Formula & Space group & System & Functional & Calculated band gap [eV] & lab value \\
\hline
Si$_3$Ge$_2$Sn & #8 & (010)-oriented surface, 6.0 Å film, hydrogen-capped & HSE & 2.0 & - \\
ZrTiNbN$_3$ & #107 & - & r²SCAN & 0.0 & - \\
Ta$_3$Mo$_5$ & #107 & - & HSE & 0.0 & - \\
NbW$_2$S$_3$Te$_2$Se & #8 & - & r²SCAN+D3(BJ)-ATM & 0.0 & - \\
PdNi2Au3Sn6 & P-3m1 & (10-10) surface, 7.1 Å film & HSE & 0.0 & - \\
BaCaSn & Pnma & (001) surface, 14.3 Å film & HSE03 & 0.6 & - \\
MnCrIr$_6$ & #187 & - & r²SCAN & 0.0 & - \\
full-Heusler Ba$_2$AuSb & - & (110)-oriented surface, 11.5 Å film & HISS & 0.9 & - \\
FeCo$_3$Ga$_2$ & #123 & (101)-oriented surface, 10.8 Å film & HISS & 0.0 & - \\
ordered Zr$_{0.5}$Ti$_{0.5}$O$_2$ & #113 & (100)-oriented surface, 9.4 Å film & HSE12 & 5.1 & bulk Zr0.5Ti0.5O2 (alloy, Pbcn): band gap = 3.65 eV (diffuse reflectance at room temperature) \\
BaCo$_2$F$_6$ & #162 & - & HISS & 6.5 & - \\
Fe$_2$Ni$_3$Cu & #123 & - & HSE & 0.0 & - \\
In2AlAs3 & Cmc21 & (110) surface, 12.4 Å film & N12-SX & 1.9 & - \\
Y4Al2O & - & (100) film, about 11 Å thick (on the ordered crystal's own axes), with Sc for the outermost Y & HSE12s & 0.0 & - \\
HfTiNbTe$_6$ & #8 & - & optB88-vdW & 0.0 & - \\
InGa$_5$Sb$_3$BiAs$_2$ & #6 & - & BEEF-vdW & 0.0 & - \\
TaSn$_2$S$_4$Se$_2$ & #8 & two-dimensional (2D) nanosheet, 1 layer & HSE06+D3(BJ) & 0.0 & - \\
Cr$_2$MoCo$_5$ & #65 & - & r²SCAN & 0.0 & - \\
Sr$_2$PtIn$_6$ & #164 & (10$\bar{1}$0)-oriented surface, 11.4 Å film & HSEsol & 0.0 & - \\
Co$_4$Pd$_3$Pt$_2$Ni$_4$ & #8 & - & optPBE-vdW & 0.0 & - \\
RbCuFCl$_2$ & #140 & - & PBEsol+DMFT & 2.7 & - \\
W$_3$Se$_3$S$_2$Te & #8 & - & r²SCAN+D3(BJ) & 0.9 & - \\
Sc$_4$ZrN$_5$ & #71 & (010)-oriented surface, 8.9 Å film & HSE12s & 0.0 & - \\
Rb2Mg2BiAs & Imma & - & HSE & 1.2 & - \\